Zn₃BeSe₄ in No. 215 | OFR2 | energy of formation -0.77 eV/atom
PtCoRh4Al6 in Amm2 | DFT-r2SCAN (remark: doubtful: it includes the strain energy of another functional's geometry) | energy of formation -1.02 eV/atom
Zn₅MnZr₂Hf₄ in No. 8 | DFT-PBEsol | energy of formation -0.23 eV/atom
RuSr₄O₆ in No. 167 | optB88-vdW (remark: doubtful: it includes the strain energy of another functional's geometry) | energy of formation -2.79 eV/atom
PtZrSSe₃ in No. 6, two-dimensional (2D) nanosheet, layer count 1 | PET-OMAD-S+D3(BJ) (machine-learned potential) | energy of formation -0.67 eV/atom
La2Pt2GaGe5 in Amm2 | DFT-PBEsol | energy of formation -0.82 eV/atom
Ru₂ZrSi₂ in No. 139 | MS-PBEl | energy of formation -0.78 eV/atom
RuPtNi2Al2 in P4mm | DFT (LDA) (remark: doubtful: it includes the strain energy of another functional's geometry) | energy of formation -0.44 eV/atom
Pd₂FeSeS in No. 46 | DFT-PBEsol | energy of formation -0.38 eV/atom
Y2C electride in R-3m | optB86b-vdW (remark: doubtful: it includes the strain energy of another functional's geometry) | energy of formation -0.38 eV/atom
AgF₂ in No. 60 | DFT-PBEsol | energy of formation -1.05 eV/atom; vs expt.: AgF2 (Pbca): formation enthalpy = -86 kcal/mol (298 K)
Ti2In3 in P4/m | DFT-HSE06 (remark: doubtful: it includes the strain energy of another functional's geometry) | energy of formation -0.17 eV/atom
Mo₈Ti in No. 139 | DFT-HSE06 (remark: doubtful: it includes the strain energy of another functional's geometry) | energy of formation -0.08 eV/atom
Sn₂CdPd₃Gd₃ in No. 38 | DFT-PBEsol | energy of formation -0.88 eV/atom
W3Mo2S5Se5 in Cm | rVV10 | energy of formation -0.72 eV/atom
PtSe₂ in No. 205 | LDA+SOC (remark: doubtful: it includes the strain energy of another functional's geometry) | energy of formation -0.24 eV/atom
CdSn₅Se₆ in No. 12 | DFT-r2SCAN | energy of formation -0.44 eV/atom
Al₅Rh₄Ir in No. 123 | SevenNet-l3i5 (machine-learned potential) | energy of formation -1.08 eV/atom
β-OsP₄ | SCAN (remark: doubtful: it includes the strain energy of another functional's geometry) | energy of formation -0.46 eV/atom
AgZrHf in No. 129 | DFT-PBEsol | energy of formation -0.05 eV/atom
CoGaSn in Ima2 | PET-OMat-S (machine-learned potential) | energy of formation -0.11 eV/atom
W₂V₆TiTa₃ in No. 160 | vdW-DF2 (remark: doubtful: it includes the strain energy of another functional's geometry) | energy of formation -0.05 eV/atom
MoNb₃CN₂ in No. 71 | DFT-r2SCAN | energy of formation -0.85 eV/atom
Ga₂Au₈Mg in No. 12 | DFT-r2SCAN (remark: doubtful: it includes the strain energy of another functional's geometry) | energy of formation -0.20 eV/atom
Ga₃Al₃Co₅ in No. 44 | MACE-MPA-0 (machine-learned potential) | energy of formation -0.42 eV/atom
La2Cu2AlGa5 in Amm2 | MACE-MPA-0 (machine-learned potential) | energy of formation -0.54 eV/atom
BiPd₅Se₂ in No. 139, two-dimensional (2D) nanosheet, layer count 1 | r2SCAN+SOC (remark: doubtful: it includes the strain energy of another functional's geometry) | energy of formation -0.22 eV/atom
Sr3Pt4Zn4 in I-43m | DFT-HSE06 | energy of formation -0.69 eV/atom
In₂SSe₂ in No. 12 | TM (remark: doubtful: it includes the strain energy of another functional's geometry) | energy of formation -0.54 eV/atom
Bi₂Te₂Se in No. 11 | SG4 (remark: doubtful: it includes the strain energy of another functional's geometry) | energy of formation -0.19 eV/atom; vs expt.: Bi2Te2Se (R-3m): formation enthalpy = -101.6 kJ/mol (powder, 298 K, EMF of concentration cells)
AlNi₄ in No. 87 | rVV10 (remark: doubtful: it includes the strain energy of another functional's geometry) | energy of formation -0.30 eV/atom
V3Ru5 in Pbam | DFT-PBEsol | energy of formation -0.22 eV/atom